formula; space group; system; expt.; method; remark; computed direct band gap [eV]
ordered Al0.75Ga0.25H3; R-3m; -; -; r2SCAN; -; 3.773
CdMgAsCl; P3m1; -; -; HSE06; -; 0.356
ordered Ba0.5Sr0.5TiO3; I4mm; +3% shear, axes [001] and [100]; Ba0.5Sr0.5TiO3 (alloy, Pm-3m): smallest direct gap = 3.96 eV (film, optical transmittance); mBJ; -; 3.052
CdHgS2; R3m; -; -; PBE; doubtful: the gap is so narrow that the bands may be crossed or inverted; 0.134
GeP (germanium monophosphide); -; nanosheet, biaxial in-plane strain ε = -2.4%; -; HSE06@PBE; -; 2.329
pyrophanite (MnTiO3); R-3; -1.5% biaxial strain in the (0001) plane; -; PBEsol; -; 1.148
NaSrIn3P4; P-43m; +1% biaxial strain in the (001) plane; -; HSE06; -; 0.887
NaAgCl2 (sodium silver chloride); P4/mmm; -; -; HSE06@PBE; -; 4.805